formula, space group, case, method, remark, result, observed
monoclinic Al₄In₂PAs₅, Pm, -, SCAN, doubtful: it includes the strain energy of another functional's geometry, energy relative to the composition-weighted average of In₆PAs₅ and Al₆PAs₅ in their Pm forms 12.86 meV/atom, -
tetragonal RuNiSi₂, P4/mmm, "(1 1 0) surface plane, 4.1 Å thick film", RPBE, -, density of electronic states g(E) within roughly 0.2 eV on either side of the Fermi level 0.430 states/eV per atom, -
Ga4PSb3, Cm, -, PBEsol+D3(BJ), doubtful: it includes the strain energy of another functional's geometry, heat of formation -0.11 eV atom⁻¹, -
Tl2ZnCl4, P21, -, SCAN, -, calculated band gap Eg 4.31 eV, -
Heusler LaCu₂In, -, "(1 1 0) surface plane, 7.2 Å thick film", SevenNet-l3i5 (machine-learned potential), -, γ_surf 0.77 J/m2, -
NbP, I41md, "(110) surface, 3.5 Å film", GGA-PBE, -, mean NN distance 2.462 Å; z_max − z_min of the slab's atomic positions 2.793 Å; shortest interatomic distance d_min 2.440 Å, -
trigonal Mg₂SnZn₃S₃Se₃, P31m, "(101̄0) surface plane, 6.0 Å thick film", PET-OMAD-S (machine-learned potential), -, γ_surf 0.36 J/m2, -
monoclinic W₂Mo₂S₇Se, Pm, "freestanding sheet, number of layers: 2", r2SCAN meta-GGA, doubtful, electron affinity χ 3.96 eV, -
tetragonal MoPO₅, P4/n, -, HSE06 hybrid DFT, doubtful, calculated largest gap near EF 2.414 eV, -
monoclinic WMoSe₄, Pm, "freestanding sheet, number of layers: 4", PBE+D3(BJ), doubtful, electron affinity χ 4.02 eV, -
PbSe, I4/mmm, "neutral Li interstitial, under +1% of biaxial strain in the (001) plane, 32-atom cell, Se-rich", GGA-PBEsol, -, formation energy -0.68 eV, -
BaSrTi2O6, I4mm, -, SevenNet-0+D3(BJ) (machine-learned potential), -, volume per atom 12.6 Å³/atom, -
Sn3PtSe8, R-3m, -, PET-OMat-S (machine-learned potential), -, arithmetic mean of the Voigt and Reuss shear moduli 18.65 GPa; Young's modulus E in the Hill approximation 46.53 GPa; elastic constant C11 51.22 GPa; elastic constant C12 16.98 GPa; elastic constant C13 16.92 GPa; elastic constant C33 76.38 GPa, -
CrVO₄-III, -, "(1 1 0) surface plane, 4.6 Å thick film", GGA-PBE, -, largest single-site spin moment (m_max) 2.298 μ_B, -
orthorhombic TaGe₂, Fddd, -, GGA-PBE, -, density of electronic states g(E) within roughly 0.2 eV on either side of the Fermi level 0.389 states/eV per atom, -
rhombohedral MgZnSiGeO₆, R3, -, MACE-MPA-0 (machine-learned potential), -, heat of formation -2.28 eV atom⁻¹, -
hexagonal LiO, P6̄2m, "neutral missing O atom (site 1 of 2), 36 atoms/cell", SCAN, -, calculated largest gap near EF 2.984 eV; calculated energy gap between occupied and unoccupied states 2.984 eV, "undoped LiO (P63/mmc): optical gap = 3.0 eV (powder, 295 K, UV/Vis diffuse reflectance)"
orthorhombic Ni₂GeSi, Pmm2, "(1 1 0) surface plane, 9.1 Å thick film", GGA-PBE, -, mean NN distance 2.347 Å; z_max − z_min of the slab's atomic positions 7.253 Å; shortest interatomic distance d_min 2.290 Å, -
triclinic HfTiSi₄, P1̄, -, r2SCAN meta-GGA, -, density of electronic states g(E) within roughly 0.4 eV on either side of the Fermi level 0.242 states/eV per atom, -
orthorhombic BN, Fmm2, "freestanding sheet, thickness 1 layer", rev-vdW-DF2, -, cleaving energy 0.34 J/m2, -
rhombohedral NaBiS₂, R3̄m, -, PBE+D3, -, volume per atom 24.3 Å³/atom, -
triclinic Sb₂SeTe₂, P1, -, PBE+D3(BJ), -, calculated energy gap between occupied and unoccupied states 0.081 eV, -
LiAuSn2, P-3m1, "(10-10) surface, 14.9 Å film", DFT-LDA, -, calculated band gap Eg 0.00 eV, -
GeSi3, P3m1, -, GGA-PBEsol, -, incompressibility 88 GPa, -
rhombohedral HgZnTe₂, R3m, -, GGA-PBE, -, volume per atom 33.1 Å³/atom, -
trigonal CSi₅, P3m1, "neutral missing Si atom (site 5 of 5), 24-atom supercell, Si-rich conditions", rev-vdW-DF2, -, formation energy 2.61 eV, -
ScAlO3, R3c, "(11-20) surface, 10.2 Å film", GGA-PBE, -, mean NN distance 1.900 Å; z_max − z_min of the slab's atomic positions 9.303 Å; shortest interatomic distance d_min 1.811 Å, -
orthorhombic NbWS₂Se₂, Pmm2, -, PBE+D3(BJ), -, a 3.284 Å; unit cell dimension b 12.29 Å; lattice constant c 5.696 Å; ρ 7.204 g cm⁻³; mean NN distance 2.483 Å; average distance between W and its 6 nearest neighbours 2.481 Å, -
rock-salt YSb, -, "(0 0 1) surface plane, 9.2 Å thick film", GGA-PBE, -, density of electronic states g(E) within roughly 0.2 eV on either side of the Fermi level 0.129 states/eV per atom, -
Ba2GeSi, -, "(010) film, about 8 Å thick (on the ordered crystal's own axes), with Sb for the outermost Si", PBE+D3(BJ), -, density of electronic states g(E) within roughly 0.2 eV on either side of the Fermi level 0.826 states/eV per atom, -
hexagonal Na₆MgO₄, P6₃mc, "Cl dopant on an O site (6-fold site), 1/16 substitution", r2SCAN meta-GGA, doubtful, total magnetic moment per cell 0.312 μ_B; largest single-site spin moment (m_max) 0.004 μ_B, -
In4AlGaP2As4, P1, -, SevenNet-l3i5 (machine-learned potential), -, heat of formation -0.32 eV atom⁻¹, -